With PBE, we obtain for Ge2LaRu2 in No. 139 (biaxial ε_∥ = -2%, (110) plane) a calculated band gap of 0.00 eV.
With CHGNet 0.3.0 (machine-learned potential), we obtain for half-Heusler MnNiSb in No. 216 a volume of 17.3 Å³/atom. Experimentally, it has a volume of 17.29 Å³/atom (diffraction).